1. monoclinic iron phosphorus trisulfide (space group C2/m), (001) in-plane biaxial strain of -2.4%: rev-vdW-DF2 (remark: not the ground state; doubtful: the gap is so narrow that the bands may be crossed or inverted) calculated VBM–CBM gap 0.09 eV
2. RbAgGeF6 (space group P3m1), on the lattice of RbKGeF6: WC calculated VBM–CBM gap 2.90 eV
3. orthorhombic yttrium orthoaluminate (space group Imma), -2.25% strain applied along the [100] axis: PBEsol (remark: doubtful) directional harmonic mean hole mass ⟨1/m<sub>h</sub>*⟩⁻¹ 0.942 m_0
4. hexagonal CaGa<sub>2</sub>P<sub>2</sub> (space group P6<sub>3</sub>/mmc): LDA lowest optical phonon frequency at Γ (imaginary shown as negative) 55.54 cm-1
5. rhombohedral C<sub>7</sub>NbTa<sub>6</sub> (space group R-3m), P = 9 GPa: r2SCAN average volume per atom 10.9 Å³ per atom
6. WMoSTe3 (space group P3m1), +1.2% uniaxial strain along [1-100]: rVV10 strain averaged over the two transverse directions -0.286 %
7. ScGaO3 (space group R32): MACE-MPA-0 (machine-learned potential) (remark: without LO-TO splitting) highest optical phonon frequency at Γ 628 cm-1
8. hexagonal Ge<sub>3</sub>Ti<sub>5</sub> (space group P6<sub>3</sub>/mcm): PBEsol electronic DOS in a window of about ±0.4 eV centered on the Fermi energy 0.727 states/eV per atom
9. hexagonal ordered W<sub>0.4</sub>Mo<sub>0.6</sub>N (space group P-6m2), (0001) in-plane biaxial strain of +1.6%: PBEsol lattice parameter along the a axis 2.891 Å, unit cell dimension c 14.12 Å, density ρ 11.79 g/cm³, mean nearest-neighbour distance 2.169 Å, shortest N nearest-neighbour distance 2.154 Å, maximum distance from N to its first-shell neighbors 2.225 Å
10. trigonal AsGa<sub>2</sub>HgLi<sub>2</sub> (space group P3m1): PBEsol average volume per atom 18.8 Å³ per atom
11. orthorhombic Ba<sub>3</sub>MnNbO<sub>7</sub> (space group Aea2): PBE+U magnetization M 0.33 μB per atom
12. Si3C2Ge (space group P3m1): PET-MAD-S 1.6 (machine-learned potential) average volume per atom 13.0 Å³ per atom
13. CuAu-ordered In<sub>0.5</sub>Ga<sub>0.5</sub>Sb, (001) in-plane biaxial strain of -1%: LDA (remark: without LO-TO splitting) highest optical phonon frequency at Γ 210 cm-1
14. B1 yttrium arsenide, P = 3 GPa: PBEsol (remark: without LO-TO splitting) highest optical phonon frequency at Γ 204 cm-1
15. orthorhombic GeSi<sub>11</sub> (space group Pmm2): MACE-MPA-0 (machine-learned potential) lowest optical phonon frequency at Γ (imaginary shown as negative) 86.94 cm-1
16. cubic Ga<sub>4</sub>N<sub>3</sub>P (space group P-43m): PBEsol formation enthalpy -0.33 eV/atom
17. ω-Nb (space group P6/mmm): PBE average volume per atom 18.5 Å³ per atom [observed: Nb (Im-3m): volume 17.98 Å³/atom (diffraction)]
18. tetragonal HfO<sub>5</sub>W (space group I4mm): r2SCAN (remark: doubtful: it includes the strain energy of another functional's geometry) formation enthalpy -2.77 eV/atom
19. NaCl-type rubidium bromide: GW (G0W0@PBE) calculated lowest direct bandgap 6.692 eV [observed: band gap 7.4 eV (rocksalt)]
20. GaInN2 (space group Cm): LDA formation enthalpy -0.61 eV/atom
21. zinc oxide: MACE-MPA-0 (machine-learned potential) E − E(P42/mnm) -29.45 meV atom⁻¹
22. monoclinic Hf<sub>2</sub>MoN<sub>6</sub>Zr<sub>3</sub> (space group Cm): PBE lattice parameter along the a axis 12.28 Å, unit-cell parameter b 3.121 Å, unit cell dimension c 7.721 Å, density ρ 9.664 g/cm³, mean nearest-neighbour distance 2.239 Å, angle between the a and c axes of the conventional cell 109.7 °
23. orthorhombic CoFe<sub>2</sub>Mn (space group Pmmm), -2.25% strain applied along the [100] axis: PBE maximum distance from Mn to its first-shell neighbors 2.452 Å, strain averaged over the two transverse directions 0.828 %
24. monoclinic ordered MoSe<sub>1.75</sub>Te<sub>0.25</sub> (space group Cm), -1% strain applied along the [001] axis: rev-vdW-DF2 average volume per atom 21.0 Å³ per atom